Simulation summary

According to HSE06, a (100)-oriented orthorhombic Ca2MgAsSb surface (Cmc2_1, no. 36) (film 6.6 angstroms in thickness) has a calculated energy gap of 0.78 eV. At the HSE06 level, a (010) film of YbF3 (about 10 Å thick, with H for the outermost F) shows a calculated energy gap of 0.00 eV. At the BEEF-vdW level, tetragonal La5AgIn4 (P4/mmm, no. 123) shows a calculated energy gap of 0.00 eV. At the r2SCAN level, a (010)-oriented monoclinic HfGeN2O surface (Cc, no. 9) (film 9.3 angstroms in thickness) (remark: doubtful: the cells may differ in a second way, such as a distortion that only some of them made, so their differences needn't come from the stated change) shows a calculated energy gap of 2.11 eV. At the HSE06 level, a (101)-oriented tetragonal TiNi4Al5 surface (P4/mmm, no. 123) (film 11.2 angstroms in thickness) shows a calculated energy gap of 0.00 eV. According to N12-SX, a (100)-oriented tetragonal Ba2InO3Br surface (P4/nmm, no. 129) (film 6.4 angstroms in thickness) has a calculated energy gap of 2.46 eV. At the HSE06 level, Zr3Co2Ga4 (C2/m) shows a calculated energy gap of 0.00 eV. At the r2SCAN level, a (010)-oriented orthorhombic FeSb2 surface (Pnnm, no. 58) (film 16.1 angstroms in thickness) (remark: doubtful) shows a calculated energy gap of 0.00 eV. When bulk FeSb2 (marcasite, orthorhombic Pnnm) is measured, the band gap is 0.03 eV (single crystal, four-probe resistivity).